At the LDA level, C54-TiSi2 shows a volume of 13.6 Å³ per atom. In the lab, TiSi2 (Fddd) shows a volume of 14.14 Å³/atom (diffraction).

According to MS-PBEl, ordered Sn0.5Ge2.5Pb [R3m, no. 160] (remark: doubtful: it includes the strain energy of another functional's geometry) has a formation energy of 0.20 eV per atom.

At the GGA-PBEsol level, delafossite CuAlO2 [R-3m, no. 166] (+3% biaxial strain in the (10-10) plane) shows an energy relative to the unstrained cell of 24.30 meV/atom and a mean in-plane stress, positive in tension of 12.64 GPa.

At the MS1 level, CdSnF6 [Fm-3m] shows a computed smallest direct gap of 4.300 eV.

According to GGA-PBEsol, MgV2O6 [C2/m] (-2.4% biaxial strain in the (010) plane) has a computed band gap of 2.66 eV.

According to r²SCAN, Cd1 Hg2 Se5 Zn2 [I-4m2, no. 119] has a lattice constant a of 4.194 Å, a lattice constant c of 30.15 Å, a density of 6.509 g/cm³, a mean distance to the nearest neighbour of 2.563 Å, a shortest distance from Hg to its first shell of neighbours of 2.661 Å and a longest distance from Hg to its first shell of neighbours of 2.663 Å.

At the GGA-PBEsol level, RbLiI2O6 [Pm] shows a hole mass (harmonic mean over directions) of 0.665 m_e, a shear modulus (Hill average) of 14.03 GPa, a Young's modulus (Hill average) of 32.34 GPa, a Poisson's ratio (Hill average) of 0.153 and a longitudinal speed of sound in a polycrystal of 2.936 km/s.

At the HSE06 level, ordered Ge0.125Si0.875 [Pmm2, no. 25] (+2% uniaxial strain along [001]) shows a computed band gap of 1.02 eV.

At the PET-OMAD-S (machine-learned potential) level, Al1 Ga1 In2 N4 [P3m1, no. 156] (remark: without LO-TO splitting) shows a highest zone-center phonon of 740 cm⁻¹.

At the HSE06 level, Hf4 Pd1 Zn1 [Cmmm, no. 65] shows a formation energy of -0.39 eV per atom.

According to optB88-vdW, 1T-SnSe2 [P-3m1] (+1.12% shear strain between [11-20] and [0001]) has a lowest optical phonon at the zone centre (negative if imaginary) of 116.5 cm⁻¹.

At the GGA-PBEsol level, Mn2 Pb1 [P63/mmc, no. 194] shows a density of states within about 0.4 eV of the Fermi level of 0.894 states/eV per atom, a spin polarisation near the Fermi level of -32.27 %, a shear modulus (Hill average) of 30.56 GPa, a Young's modulus (Hill average) of 82.39 GPa, an elastic constant C11 of 150.6 GPa and an elastic constant C12 of 118.7 GPa.

At the vdW-DF-cx level, Mg2SnGeSe6 [R3] shows a volume of 24.3 Å³ per atom.

According to HLE16, Cd1 Se3 Zn2 [Imm2, no. 44] (at 4 GPa) has a mean electronic relative permittivity of 5.121 and a long-wavelength refractive index (mean over directions) of 2.263.

At the GGA-PBEsol level, Cs2 S4 Sn2 Sr1 [C2/m, no. 12] shows a volume of 31.1 Å³ per atom.

According to GGA-PBEsol, Al3 Ga1 N6 Y2 [P-6m2, no. 187] has an elastic Debye temperature of 539.7 K.

At the PET-OMat-S (machine-learned potential) level, Ag3 Ni3 O4 [R-3m, no. 166] shows a volume of 16.0 Å³ per atom.

At the r²SCAN level, Br1 Cl1 H2 O2 Pb2 [P3m1, no. 156] shows a volume of 19.5 Å³ per atom.

At the r²SCAN level, hexagonal V2N shows a formation energy of -1.09 eV per atom. As measured, V2N (P-31m) has a formation enthalpy of -264.5 kJ/mol, or -0.9138 eV/atom (298 K).

At the GGA-PBEsol level, Ca8 Ge1 P2 Sn1 [I4/mmm, no. 139] (at 3 GPa) shows a lowest optical phonon at the zone centre (negative if imaginary) of 85.27 cm⁻¹.

According to PET-OMat-S (machine-learned potential), high-temperature tetragonal NbPO5 has a volume of 12.7 Å³ per atom. In experiments on NbPO5 (P4/n), the volume is 11.97 Å³/atom (298 K, diffraction).

At the GGA-PBEsol level, Al1 Ga1 I8 Li2 [C2, no. 5] (remark: without LO-TO splitting) shows a highest zone-center phonon of 338 cm⁻¹.

According to r²SCAN, Zr2CrN [R-3m] has a magnetic moment of 1.01 μB per atom.

According to SevenNet-0 (machine-learned potential), As1 Pd5 Pt1 [P4/mmm, no. 123] has a shear modulus (Hill average) of 38.64 GPa, a Young's modulus (Hill average) of 107.3 GPa, an elastic constant C11 of 194.8 GPa, an elastic constant C12 of 140.1 GPa, an elastic constant C13 of 144.4 GPa and an elastic constant C33 of 191.8 GPa.

According to GGA-PBEsol, LiAgTa2O6 [R3] has a volume of 11.4 Å³ per atom.

According to HSE06+BSE, Rb2CaCl2I2 [I4/mmm] (+2% biaxial strain in the (001) plane, other dimensions held) has a refractive index at 589 nm with excitons of 1.909.

At the r²SCAN level, In2Ga2SeS3 [Pm] shows a static dielectric constant of 13.9.

At the r²SCAN level, MgYCu2Ga2 [P-3m1] shows a density of 6.056 g/cm³, a mean distance to the nearest neighbour of 2.602 Å, a lattice constant a of 4.213 Å, a lattice constant c of 6.775 Å and a mean distance from the Cu site to its 7 nearest neighbours of 2.636 Å.

According to r²SCAN, Cd1 Pb1 Se2 Te2 Zn2 [Cm, no. 8] has an electron effective mass of 0.45 electron masses.

At the PBEsol+DMFT level, Al1 Co2 Ni1 [P4/mmm, no. 123] (-3% uniaxial strain along [110]) shows a largest lasting moment of a d shell in the paramagnet of 0.805 μB, a largest instantaneous moment of a d shell of 1.572 μB and a mass enhancement of the quasiparticles of 2.227.

At the GGA-PBEsol level, c-Si (remark: without LO-TO splitting) shows a highest zone-center phonon of 508 cm⁻¹. When Si (Fd-3m) is measured, the highest zone-centre phonon is 520 cm⁻¹ (diamond cubic, single crystal, micro-Raman).

According to r²SCAN, Co4 Ge3 La2 Si1 [Amm2, no. 38] has a density of states within about 0.4 eV of the Fermi level of 0.740 states/eV per atom, a highest zone-centre vibration of the computed cell of 375.7 cm⁻¹ and an energy of mixing from LaCo2Ge2 and LaCo2Si2 in the I4/mmm structure of -1.504 meV/atom.